Simulation summary

OFR2 run on chalcopyrite silver aluminum sulfide (space group No. 122), at 1.5 GPa finished: volume = 20.4 Å³/atom; vs experiment: AgAlS2 (I-42d) at ambient pressure: volume 20.80 Å³/atom (diffraction)